NaB15 (space group Imma) by rVV10 => a 5.848 angstrom, unit cell dimension b 10.283 angstrom, lattice parameter c 8.450 angstrom [experiment: a = 5.847, b = 10.298, c = 8.415 Å (diffraction, on the paper's own axes)]
Zn$_2$CaN$_2$ (space group P-3m1), structure from r2SCAN relaxation by HSE06 => theoretical bandgap energy 1.89 eV [experiment: band gap 1.92 eV (trigonal, isostructural to CaMg2N2, ceramic, 300 K, photoluminescence)]
rock-salt ZrN (space group Fm-3m) by optB86b-vdW => bulk modulus B$_0$ 261 GPa [experiment: bulk modulus 249 GPa (cubic rocksalt)]
rock-salt CrN, structure from r2SCAN relaxation by r2SCAN0 => theoretical min. direct gap 2.95 eV
LaTe$_3$ (space group Cmcm) by r2SCAN+rVV10 => speed of sound for longitudinal waves 3.32 km s⁻¹, transverse elastic wave velocity 1.88 km s⁻¹, Debye temperature (Θ$_D$) 187 K [experiment: Debye temperature 180 K (from the low-temperature heat capacity, on a single crystal)]
beta-MnB, structure from r2SCAN relaxation by RPA => cohesive energy 4.47 eV atom⁻¹
magnetite (Fe3O4) (space group Fd-3m) by r2SCAN+U => net magnetic moment μ 0.57 μ_B/atom [experiment: saturation moment per atom 0.586 μB (magnetite, 0 K)]
MoI$_2$ (space group Cmce) by HSEsol => m$_{spin}$(Mo) 0.00 μ_B
delafossite GaAgO$_2$ (space group R-3m) by MS2 => isotropic modulus of rigidity 49.3 GPa, Young's modulus (isotropic average) 134 GPa, Poisson's ratio (polycrystalline average) 0.357, stiffness matrix element C11 250 GPa, stiffness matrix element C12 88.7 GPa, stiffness matrix element C13 81.3 GPa
cubic RuSe$_2$ by HSE06 => E$_f$ -0.66 eV atom⁻¹ [experiment: formation enthalpy -161.5 kJ/mol (pyrite type, 298 K)]
rock-salt LaTe (space group Fm-3m) by r2SCAN+D3 => atomic volume 33.6 A^3/atom [experiment: volume 32.91 Å³/atom (diffraction)]
alpha-GdC$_2$, structure from r2SCAN relaxation by RPA => E$_f$ -0.32 eV atom⁻¹ [experiment: formation enthalpy -101.2 kJ/mol (298 K, solid-state galvanic cell)]
cubic Laves phase Ru$_2$La by vdW-DF2 => m$_{spin}$(La) 0.00 μ_B, m$_{spin}$(Ru) 0.00 μ_B
hexagonal Pd2Ge (space group P-62m) by LAK => atomic volume 16.0 A^3/atom
hcp Ho (space group P6$_3$/mmc) by PBEsol (remark: 4f moments left out) => m$_{spin}$(Ho) 0.00 μ_B [experiment: ordered moment 10 μB (hcp, for Ho, approximate)]
AlB2-type MnB$_2$ by r2SCAN+rVV10 => E$_f$ -0.35 eV atom⁻¹ [experiment: formation enthalpy -63.4 kJ/mol, or -0.219 eV per atom (at 298 K, by high-temperature solution calorimetry)]
Cu$_3$Ba$_2$O$_4$Cl$_2$ (space group I4/mmm) by optB86b-vdW => atomic volume 19.2 A^3/atom [experiment: volume 19.10 Å³/atom (diffraction)]
skutterudite CoAs$_3$ by revPBE+D3 => E$_f$ -0.33 eV atom⁻¹
Cu (space group Fm-3m) by PBEsol, Reuss's bound at 300 K, on the crystal relaxed again in that => bulk modulus B$_0$ 158 GPa [experiment: bulk modulus 140 GPa (cold-drawn)]
mullite-type Mn$_2$BiO$_5$ by AM05 => stiffness matrix element C33 275 GPa, stiffness matrix element C44 81.1 GPa, stiffness matrix element C66 69.6 GPa
WAl$_6$Ca$_4$O$_{16}$ (space group I-43m) by AM05 => atomic volume 15.3 A^3/atom [experiment: volume 14.85 Å³/atom (diffraction)]
Ag$_2$Sc (space group I4/mmm) by vdW-DF2 => a 3.677 angstrom, lattice parameter c 9.165 angstrom [experiment: a = 3.519, c = 8.992 Å (MoSi2 type)]
CrAs (space group Pnma) by SCAN => E$_f$ -0.38 eV atom⁻¹
2H-AlN by SCAN => stiffness matrix element C33 388 GPa, stiffness matrix element C44 125 GPa, stiffness matrix element C66 139 GPa [experiment: C33 390 GPa (wurtzite, 300 K), C44 118 GPa (hexagonal, single crystal, 298 K), C66 135 GPa (wurtzite, 300 K, from (C11-C12)/2)]